Zn2YBaGe2 [P63/mmc, hexagonal] by DFT-r2SCAN → density of states within about 0.4 eV of the Fermi energy 0.480 states/eV per atom
GaNb2N [P63/mmc, hexagonal] by vdW-DF2 → density of states within about 0.4 eV of the Fermi energy 0.506 states/eV per atom
Nb5BaO8 [P4/m, tetragonal], neutral Nb self-interstitial, 28-atom simulation cell by HSE12s → density of states within about 0.4 eV of the Fermi energy 0.153 states/eV per atom
rock-salt PuP by DFT-r2SCAN → density of states within about 0.4 eV of the Fermi energy 1.595 states/eV per atom, spin polarization ratio near the Fermi energy 97.32 %, highest zone-center phonon frequency of the computed cell 242.7 cm^-1, largest on-site spin moment 4.692 μ_B; vs measured: ordered moment 0.75 μB (for Pu)